dimanganese nitride [Pbcn], without spin polarization by DFT (LDA) -> DOS within ~0.4 eV of E_F 1.294 states/eV per atom
ordered Zr0.75Ti0.25O2 [P-43m], +1.2% (001) biaxial strain by MN15-L (remark: doubtful) -> average electron effective mass 2.24 m_e
Al2CuIS3 [Cm] by DFT (LDA) -> average electron effective mass 0.49 m_e
Co4PdCu [P-6] by DFT (LDA) -> orbital magnetic moment of the most magnetic element 0.074 Bohr magnetons, ν_VRH 0.331, longitudinal wave velocity of the polycrystalline aggregate 5.974 km/s, aggregate shear-wave velocity V_S 3.002 km/s, Debye temperature from elastic constants 451.3 K
MgS [Cmcm] by mBJ -> average electron effective mass 0.58 m_e
CrMoN2 [Cm] by MACE-MPA-0 (machine-learned potential) -> heat of formation -0.39 eV per atom
strontium zinc oxide [R-3m], -1% (10-10) biaxial strain by DSH -> calculated band gap E_g 5.30 eV [experiment: SrZnO2 (Pnma): band gap 3.95 eV (nanostructure, optical absorption edge)]
Br2GeLa2 [P-3m1], under +1.12% shear between [1-100] and [11-20] by PBEsol+D3(BJ) (remark: doubtful: the gap is so narrow that the bands may be inverted) -> average electron effective mass 0.25 m_e